With r²SCAN, we obtain for MnPb4 (Fmmm) ((001) in-plane biaxial strain of +2%) (remark: not the ground state) a cell length a of 6.844 angstrom, a cell length b of 6.862 angstrom, a c-axis length of 13.09 angstrom, a mass per unit volume of 9.552 g/cm^3, a mean NN distance of 2.956 angstrom and a shortest Pb–neighbor distance in the first coordination shell of 2.956 angstrom.
With r²SCAN, we obtain for Al3GaP4S12Se4 (P1) ((001) in-plane biaxial strain of +0.5%) a cell length a of 8.067 angstrom, a cell length b of 8.892 angstrom, a c-axis length of 9.912 angstrom, a mass per unit volume of 2.825 g/cm^3, a mean NN distance of 2.116 angstrom and a shortest Al–neighbor distance in the first coordination shell of 2.273 angstrom.
Measurements on IrCuAl2 (Cmme) find a = 5.065 Å (X-ray powder diffraction, on the paper's own axes). With r²SCAN, we obtain for IrCuAl2 (Cmme) (uniaxial strain ε = -0.8% along [010]) a cell length a of 5.081 angstrom, a cell length b of 7.991 angstrom, a c-axis length of 5.214 angstrom, a mass per unit volume of 9.717 g/cm^3, a mean NN distance of 2.539 angstrom and a shortest Al–neighbor distance in the first coordination shell of 2.533 angstrom.
Measurements on MoSe2 (R3m) find a = 3.296 Å (3R). Measurements on MoSe2 (P63/mmc) find a density of 6.9 g/cm³. Calculations on 3R-MoSe2 (R3m) with HSE06+D3 yield a cell length a of 3.265 angstrom, a c-axis length of 19.63 angstrom, a mass per unit volume of 6.977 g/cm^3, a mean NN distance of 2.506 angstrom, a shortest Se–neighbor distance in the first coordination shell of 2.506 angstrom and a largest Se–ligand distance in the first coordination shell of 2.507 angstrom.
Calculations on ZrSn2Se6 (P-3m1) with r2SCAN+D3(BJ) yield a cell length a of 3.813 angstrom, a mass per unit volume of 5.688 g/cm^3 and a mean NN distance of 2.704 angstrom.
Calculations on V3BC3 (Imm2) with r²SCAN yield a cell length a of 2.750 angstrom, a cell length b of 3.304 angstrom, a c-axis length of 12.28 angstrom, a mass per unit volume of 5.943 g/cm^3 and a mean NN distance of 1.877 angstrom.
Calculations on NbWC2 (Pmm2) (uniaxial strain ε = +1% along [100]) with r²SCAN yield a cell length a of 2.880 angstrom, a cell length b of 8.963 angstrom, a c-axis length of 5.146 angstrom, a mass per unit volume of 11.28 g/cm^3, a mean NN distance of 2.221 angstrom and a shortest W–neighbor distance in the first coordination shell of 2.204 angstrom.
With r²SCAN, we obtain for MgLaNi2Ga2 (P-3m1) ((0001) in-plane biaxial strain of +2.4%) a cell length a of 4.303 angstrom, a c-axis length of 6.948 angstrom, a mass per unit volume of 6.259 g/cm^3, a mean NN distance of 2.609 angstrom, a shortest Mg–neighbor distance in the first coordination shell of 2.685 angstrom and a largest Mg–ligand distance in the first coordination shell of 2.860 angstrom.
With HSE, we obtain for Cu4ZnCdGe2S2Se6 (Cm) (under 4.5 GPa pressure) a cell length a of 10.84 angstrom, a cell length b of 7.819 angstrom, a c-axis length of 7.775 angstrom, a mass per unit volume of 5.620 g/cm^3, a mean NN distance of 2.303 angstrom and a shortest Zn–neighbor distance in the first coordination shell of 2.362 angstrom.
Calculations on K4PtP2 (R-3m) with r²SCAN yield a cell length a of 5.542 angstrom, a c-axis length of 26.59 angstrom, a mass per unit volume of 2.912 g/cm^3 and a mean NN distance of 2.868 angstrom.
With r²SCAN, we obtain for Sc4CSeS2 (P-1) ((001) in-plane biaxial strain of +2.4%) a cell length a of 7.352 angstrom, a cell length b of 7.440 angstrom, a c-axis length of 7.313 angstrom, a mass per unit volume of 3.930 g/cm^3, a mean NN distance of 2.472 angstrom and a shortest C–neighbor distance in the first coordination shell of 2.314 angstrom.
With r²SCAN, we obtain for Sr2CrTaO6 (P4/mbm) (no spin) a cell length a of 5.473 angstrom, a c-axis length of 8.056 angstrom, a mass per unit volume of 6.940 g/cm^3 and a mean NN distance of 2.091 angstrom.